Formula  Space group  Case  Functional  Result  experiment
WCrSiN  Pmm2  at the lattice parameters of WMoSiN  LDA (VWN)  net magnetic moment 0.09 μB per atom  -
Bi8Se9  R-3m  -  rev-vdW-DF2  volume 30.5 Å³ per atom  -
Mg2Pb  Fm-3m  -  SevenNet-0 (machine-learned potential)  volume 27.7 Å³ per atom  volume 26.38 Å³/atom (293 K, diffraction)
Mg4SiGe  P4/mmm  -3% strain applied along the [100] axis  LDA (VWN)  calculated band gap 0.00 eV  -
hcp Ta  -  -  r²SCAN  volume 18.5 Å³ per atom  Ta (P-421m): volume 18.41 Å³/atom (diffraction)
MgAg2In  Fm-3m  -  PBE  density of states within about 0.2 eV of the Fermi level 0.209 states/eV per atom; mean Fermi velocity 14.26 10⁵ m/s  -
Cs2AuBiBr6  P4/mmm  at 3 GPa  PBEsol  volume 32.7 Å³ per atom  -
MgHg2S2Se  P3m1  -  SevenNet-l3i5 (machine-learned potential)  formation energy -0.54 eV per atom  -
Ba2ZrSnO6  Fm-3m  -  optB88-vdW  formation energy -3.21 eV per atom  -
SnGeSSe  Pm  -1% (001) biaxial strain  rev-vdW-DF2  calculated smallest direct gap 0.648 eV  -
GaB3As4  R3m  -  PBE  density of states within about 0.2 eV of the Fermi level 0.054 states/eV per atom  -
ZrNb5CN5  P3m1  under uniaxial strain of +3% in the [11-20] direction, other dimensions fixed  r²SCAN  density of states within about 0.4 eV of the Fermi level 0.269 states/eV per atom; energy relative to the unstrained cell 15.66 meV/atom; uniaxial stress, positive in tension 15.50 GPa  -